DFT results

With SevenNet-0 (machine-learned potential), we obtain for Ba2OTe (space group P3m1, no. 156) (at a pressure of 1.5 GPa) (remark: without LO-TO splitting) a highest zone-center phonon of 312 cm⁻¹. With PET-MAD-S 1.6 (machine-learned potential), we obtain for ZrGeSi4N8 (space group R3m, no. 160) (remark: without LO-TO splitting) a highest zone-center phonon of 941 cm⁻¹. With PBEsol, we obtain for beta-Si3N4 (space group P63/m) (+2.4% biaxial strain in the (0001) plane, other dimensions held) (remark: without LO-TO splitting) a highest zone-center phonon of 985 cm⁻¹. In the lab, unstrained Si3N4 (beta, P63/m) shows a highest zone-centre phonon of 1045 cm⁻¹ (ceramic, 300 K, micro-Raman). With r2SCAN, we obtain for rock-salt LiBr ([001], [110] shear strain component = +1.8%) (remark: without LO-TO splitting) a highest zone-center phonon of 159 cm⁻¹. In the lab, LiBr (Fm-3m) shows a highest zone-centre phonon of 170 cm⁻¹ (film, far-infrared transmission). With GFN1-xTB (tight binding), we obtain for InGaN2 (space group P3m1) (+0.5% biaxial strain in the (10-10) plane) (remark: without LO-TO splitting) a highest zone-center phonon of 460 cm⁻¹. With PET-OMat-S (machine-learned potential), we obtain for In2B2N3P (space group P3m1, no. 156) (remark: without LO-TO splitting) a highest zone-center phonon of 1201 cm⁻¹. Calculations on Ruddlesden-Popper Ba2SnO4 (space group I4/mmm, no. 139) ((001) plane strained biaxially by +3%, remaining dimensions unchanged) with PET-OMat-S (machine-learned potential) (remark: without LO-TO splitting) yield a highest zone-center phonon of 483 cm⁻¹. With SevenNet-l3i5 (machine-learned potential), we obtain for BaMgAs (space group I4/mmm) (remark: without LO-TO splitting) a highest zone-center phonon of 294 cm⁻¹.